Simulation summary

Crystal & Symmetry & System & Method & Remark & Result & experiment \\
\hline
Al1 Fe1 H6 Na1 & F$\bar{4}$3m & - & r2SCAN & the crystal is unstable & H$_2$ removal energy averaged over the entire H$_2$ content -0.19 eV per molecule & - \\
Bi4 Ge1 Hg2 & P2$_1$/m & - & r2SCAN+rVV10 & - & density 9.89 g/cm³; decomposition energy (negative if stable) 46 meV atom⁻¹; cohesive energy per atom 2.20 eV per atom; density of states at the Fermi energy 0.22 per eV per atom & - \\
Ga3 S7 & Cc & - & r2SCAN+rVV10 & - & calculated electronic band gap 2.12 eV & - \\
Sb1 Ta1 Te6 V1 & P$\bar{3}$ & - & r2SCAN+rVV10 & - & density 7.03 g/cm³; decomposition energy (negative if stable) 73 meV atom⁻¹; cohesive energy per atom 3.75 eV per atom; density of states at the Fermi energy 0.44 per eV per atom & - \\
Al3 Co1 Fe1 & P3m1 & (10$\bar{1}$0) slab & r2SCAN & - & E$_{surf}$ 1.70 J/m^2 & - \\
C1 Ti3 & P$\bar{3}$m1 & - & r2SCAN & - & E$_{form}$ -0.52 eV per atom & - \\
Fe1 Ga2 Sn1 & C222$_1$ & - & r2SCAN & the magnetic order is undecided & largest atom-resolved magnetic moment 2.13 μB; μ_0M_s 0.30 T; magnitude of the spin polarization at the Fermi level 21 %; FM stabilisation energy against the most favourable competing order 3 meV per magnetic atom & - \\
As1 Mn1 Rb1 & P4/nmm & - & r2SCAN+rVV10 & - & V/N 26.1 Å3/atom & volume 26.02 Å³/atom (diffraction) \\
La2 Th3 & I4/mmm & (105) slab & r2SCAN+rVV10 & - & electron work function 3.57 eV & - \\
Hg1 Na2 Te2 & I$\bar{4}$2d & - & r2SCAN+rVV10 & - & V/N 30.3 Å3/atom & - \\
Pd7In5 & C2/m & - & r2SCAN & - & G-modulus 27 GPa; E 77 GPa & - \\
Ge1 S1 Se2 & P$\bar{1}$ & - & HSE06 with spin-orbit coupling & - & calculated electronic band gap 2.14 eV & - \\